W5Si3-type V₅Si₃ was studied in RPBE, where its m_spin(V) equals 0.00 μ_B.
Within LAK, NbCo₃ in P6₃mc is found to have a m_spin(Nb) of 0.58 μ_B and a m_spin(Co) of 2.15 μ_B.
Ni₂HfGa in Fm3̄m was studied in rev-vdW-DF2, where its volume equals 14 Å³ per atom. Measurements on Ni2HfGa (Fm-3m) find a volume of 13.81 Å³/atom (diffraction).
gillespite (BaFeSi₄O₁₀) was studied in HSEsol, where its m_spin(Fe) equals 3.44 μ_B.